Computed values

Calculations on Cs<sub>3</sub>NaI<sub>4</sub> [Pm-3m] with PET-OMAD-S (machine-learned potential) yield a mean atomic volume of 51.6 Å^3/atom. Experimentally, SnO2 (P42/mnm) has a volume of 11.92 Å³/atom (diffraction). With GGA-PBEsol, we obtain for rutile SnO<sub>2</sub> a mean atomic volume of 12.2 Å^3/atom.